First-principles data

manganese dichloride (P4/nbm, tetragonal); DFT-LDA (remark: doubtful); hole mass (harmonic mean over directions) 3.400 m_e
Mn3Ga (Pm-3m, cubic); DFT-LDA; density of states within about 0.2 eV of the Fermi level 1.303 states/eV per atom; mean Fermi velocity 2.038 10⁵ m/s; spin polarisation near the Fermi level 58.39 %; largest spin moment on one atom 1.254 μB; vs experiment: Mn3Ga (I4/mmm): ordered moment 2 μB (powder, for Mn, neutron diffraction)